DFT results

formula, space group, system, method, remark, result, observed
WC-type RuB, -, (10-10) in-plane biaxial strain of +2%, WC, -, density of states within about 0.2 eV of the Fermi energy 0.284 states/eV per atom; Fermi velocity averaged over the Fermi surface 6.417 10⁵ m/s, -
Mg3AuGa3Ge2, P-62m, -, r2SCAN, -, density of states within about 0.2 eV of the Fermi energy 0.236 states/eV per atom, -
NiCa2P, "Amm2, orthorhombic", -, HSE12s, -, density of states within about 0.2 eV of the Fermi energy 0.518 states/eV per atom; Fermi velocity averaged over the Fermi surface 3.390 10⁵ m/s, -
LaZr3, Cmmm, -, BEEF-vdW, -, density of states within about 0.2 eV of the Fermi energy 1.484 states/eV per atom; Fermi velocity averaged over the Fermi surface 3.456 10⁵ m/s, -
MnCr2CuN, P4/mmm, -, r2SCAN, -, density of states within about 0.2 eV of the Fermi energy 0.647 states/eV per atom; spin polarisation near the Fermi level 44.24 %; largest on-site spin moment 3.343 Bohr magnetons, -
InAu2, "Fd-3m, cubic", -, PBEsol+SOC, doubtful, density of states within about 0.2 eV of the Fermi energy 0.462 states/eV per atom, -
HfBaAs2, "P63/mmc, hexagonal", -, PBEsol, -, density of states within about 0.2 eV of the Fermi energy 0.199 states/eV per atom; G_VRH 38.85 GPa; polycrystalline Young's modulus (Hill) 98.36 GPa; elastic stiffness c11 102.0 GPa; elastic stiffness c12 45.28 GPa; elastic stiffness c13 53.08 GPa, -
L21 AlCo2Ta, -, -2.25% axial strain in the [110] direction, r2SCAN, -, density of states within about 0.2 eV of the Fermi energy 0.206 states/eV per atom; Fermi velocity averaged over the Fermi surface 4.885 10⁵ m/s; spin polarisation near the Fermi level 100 %; largest on-site spin moment 1.162 Bohr magnetons; total energy per atom referenced to zero strain 6.550 meV/atom; longitudinal stress in uniaxial tension (+) or compression (−) -7.190 GPa, unstrained AlCo2Ta (Fm-3m): ordered moment = 0.75 μB (for Co)
Cu3Au-type Ni3Mn, -, +2% axial strain along [001] at fixed cross-section, TM, -, density of states within about 0.2 eV of the Fermi energy 0.737 states/eV per atom; Fermi velocity averaged over the Fermi surface 3.319 10⁵ m/s; spin polarisation near the Fermi level 6.35 %; largest on-site spin moment 3.350 Bohr magnetons; total energy per atom referenced to zero strain 3.800 meV/atom; longitudinal stress in uniaxial tension (+) or compression (−) 6.290 GPa, "unstrained Ni3Mn (Pm-3m): ordered moment = 3.18 μB (for Mn, ordered alloy, average Mn moment)"
Mo5Ta3, "P4/mmm, tetragonal", -, PBEsol, -, density of states within about 0.2 eV of the Fermi energy 0.473 states/eV per atom; G_VRH 110.7 GPa; polycrystalline Young's modulus (Hill) 290.1 GPa; elastic stiffness c11 451.6 GPa; elastic stiffness c12 153.0 GPa; elastic stiffness c13 164.7 GPa, -
PdY2Ge, "Amm2, orthorhombic", -, AM05, -, density of states within about 0.2 eV of the Fermi energy 0.554 states/eV per atom; Fermi velocity averaged over the Fermi surface 3.253 10⁵ m/s, -
BaSrPdAg, Amm2, +1% biaxial strain in the (001) plane, MS1, -, density of states within about 0.2 eV of the Fermi energy 0.519 states/eV per atom; Fermi velocity averaged over the Fermi surface 4.816 10⁵ m/s; total energy per atom referenced to zero strain 0.871 meV/atom; average in-plane stress (tensile positive) 0.475 GPa, -
Ni4GeSi, P4/mmm, -, MS-PBEl, -, density of states within about 0.2 eV of the Fermi energy 0.374 states/eV per atom, -
AgPt2Mo, "P4/mmm, tetragonal", -, LDA+SOC, -, density of states within about 0.2 eV of the Fermi energy 0.539 states/eV per atom, -
CuAl, P42/mmc, on the lattice of AgAl, TPSS, -, density of states within about 0.2 eV of the Fermi energy 0.327 states/eV per atom, -
PdPt3Se4, C2/m, -, rev-vdW-DF2, -, density of states within about 0.2 eV of the Fermi energy 0.505 states/eV per atom, -
Ag2LaSrAs2, "P-3m1, trigonal", cell parameters taken from SrLaAg2Sb2, LDA, -, density of states within about 0.2 eV of the Fermi energy 0.462 states/eV per atom, -
Cu5Ag, "Cmmm, orthorhombic", -, AM05, -, density of states within about 0.2 eV of the Fermi energy 0.302 states/eV per atom, -
CoPtHf4, "P4/mmm, tetragonal", -, LDA, -, density of states within about 0.2 eV of the Fermi energy 0.795 states/eV per atom; largest on-site spin moment 0.000 Bohr magnetons, -
CuRh2Mo, "I4/mmm, tetragonal", -, r2SCAN-L, -, density of states within about 0.2 eV of the Fermi energy 0.587 states/eV per atom; Fermi velocity averaged over the Fermi surface 4.653 10⁵ m/s, -
B2NP, "R3m, rhombohedral", (0001) in-plane biaxial strain of -0.75%, SOGGA, -, density of states within about 0.2 eV of the Fermi energy 0.051 states/eV per atom; total energy per atom referenced to zero strain 1.649 meV/atom; average in-plane stress (tensile positive) -3.713 GPa, -
NiAs-type TiSe, P63/mmc, "+2% biaxial strain in the (11-20) plane, other dimensions held", r2SCAN+rVV10, -, density of states within about 0.2 eV of the Fermi energy 0.596 states/eV per atom; total energy per atom referenced to zero strain 11.62 meV/atom; average in-plane stress (tensile positive) 5.596 GPa, -
CuTl2SbS4, "I-42m, tetragonal", -, MS-B86bl, -, density of states within about 0.2 eV of the Fermi energy 0.126 states/eV per atom, -
TaNi, Cmcm, -, LDA, -, density of states within about 0.2 eV of the Fermi energy 0.826 states/eV per atom; Fermi velocity averaged over the Fermi surface 2.648 10⁵ m/s, -